crystal	symmetry	theory	result	lab value
Fe3Ir2Pt	P4/mmm, tetragonal	DFT-r2SCAN	largest spin moment within a sphere 3.29 μB	-
AgGeF6	P-1, triclinic	DFT-r2SCAN	largest spin moment within a sphere 0.62 μB	-
L12 NiPt3	Pm-3m	DFT-r2SCAN	largest spin moment within a sphere 1.08 μB	-
Ba2MnSi2O7	P-421m	r2SCAN+U	largest spin moment within a sphere 4.08 μB; mean spin splitting in the top 1 eV of filled states 0.000 eV; mean spin splitting in the bottom 1 eV of empty states 0.00 eV; best other order less best altermagnet 0.1 meV per magnetic atom	ordered moment = 4.1 μB (powder, for Mn, neutron diffraction at 0.53 TN)